HSE12s run on PdCo2PtGe2 in P3m1 finished: theoretical band-gap energy = 0.00 eV
HISS run on Ag2F3 in P4/mmm (remark: doubtful: the run may have ended in a false, metastable or unconverged electronic or spin state) finished: theoretical band-gap energy = 0.00 eV
HISS run on BaZrO3 in Pm-3m, on the lattice of BaNpO3 finished: theoretical band-gap energy = 5.07 eV [lab value: unstrained BaZrO3 (Pm-3m): band gap 4.93 eV (powder, diffuse reflectance)]
PBEsol run on magnesium orthosilicate in P-3m1, [1-100] axis strained by -2.25%, remaining dimensions unchanged finished: theoretical band-gap energy = 4.81 eV [lab value: unstrained Mg2SiO4 (forsterite, Pnma): band gap 7.8 eV]
r2SCAN-L run on IrNb4Ti5 in P4/mmm, same cell size and shape as Ti5Mo4Ir finished: theoretical band-gap energy = 0.00 eV
WC run on BiCd2O6Sb in R-3, same cell size and shape as Zn2BiSbO6 finished: theoretical band-gap energy = 1.94 eV
HISS run on CoMo4NiRu6 in Cm finished: theoretical band-gap energy = 0.00 eV
PBEsol run on Au2CoGeS4 in Pmn21, NSP calculation finished: theoretical band-gap energy = 0.00 eV
RS-DDH+SOC run on Y3LuC3 in Cc finished: theoretical band-gap energy = 0.89 eV
r2SCAN0 run on CdSSnTe in R3m finished: theoretical band-gap energy = 1.13 eV
HSE06 run on HgSSn in Cmcm, 1 GPa finished: theoretical band-gap energy = 0.00 eV
r2SCAN run on AlGaO3 in C2/c, (001) in-plane biaxial strain of -1.6% finished: theoretical band-gap energy = 3.84 eV [lab value: AlGaO3 (alloy, R-3c): band gap 6.45 eV (film, XPS energy-loss onset)]
HSE12 run on NiAs-type niobium monosulfide in P63/mmc, under uniaxial strain of -1.5% in the [1-100] direction finished: theoretical band-gap energy = 0.00 eV
WC run on strontium nitride chloride in Fd-3m finished: theoretical band-gap energy = 1.32 eV
PBEsol+DMFT run on CrMnF6 in R-3 finished: theoretical band-gap energy = 2.38 eV
r2SCAN run on Mg2SiS4 in P-3m1, +2% uniaxial strain along [11-20] finished: theoretical band-gap energy = 2.77 eV
LDA run on In2Ga2B4AsP7 in P1, P1 order with 32% unlike pairs (remark: doubtful: a label or description may not fit the structure that was computed) finished: theoretical band-gap energy = 0.33 eV
GW (G0W0@r2SCAN) run on Zn3Al2Se6 in R3 finished: theoretical band-gap energy = 3.21 eV
HSE06 run on Cr5Nb6Ni in Immm, [001] axis strained by -3.6%, remaining dimensions unchanged finished: theoretical band-gap energy = 0.00 eV
PBEsol run on Ag3Mn in I4/mmm (remark: not the ground state) finished: theoretical band-gap energy = 0.00 eV
HSE06+D3 run on C7H5P in Pc, 1.5 GPa finished: theoretical band-gap energy = 3.38 eV
r2SCAN+D3(BJ)-ATM run on CaSe3Si in Pm-3m finished: theoretical band-gap energy = 0.00 eV
optB86b-vdW run on C10H12Br2CuN4O2 in P-1 finished: theoretical band-gap energy = 0.39 eV
HSE06 run on Ag3AuIn8 in I4/m finished: theoretical band-gap energy = 0.00 eV
r2SCAN run on FeIr4In3 in P4/mmm, -2.4% biaxial strain in the (001) plane finished: theoretical band-gap energy = 0.00 eV
HSE06+D3 run on C6H6N2O4Se in Cc, on the lattice of C6H6N2O4S finished: theoretical band-gap energy = 3.82 eV
HSE06 run on Cl8Hg2K2Pd in C2/m finished: theoretical band-gap energy = 3.46 eV
HSE06 run on CoSnTe in P21/c, same cell size and shape as RhSnTe finished: theoretical band-gap energy = 0.23 eV
r2SCAN run on AgGd2Zn in P4/mmm, (001) in-plane biaxial strain of -2% finished: theoretical band-gap energy = 0.00 eV
HSE06 run on ZrMoS2Te2 in P-6m2 finished: theoretical band-gap energy = 0.00 eV
r2SCAN+rVV10+SOC run on C10H9BrClNO2 in P21, at 4 GPa finished: theoretical band-gap energy = 3.87 eV
HSE06 run on CuNi2Sc3 in P-3m1, (0001) in-plane biaxial strain of -1.6% finished: theoretical band-gap energy = 0.00 eV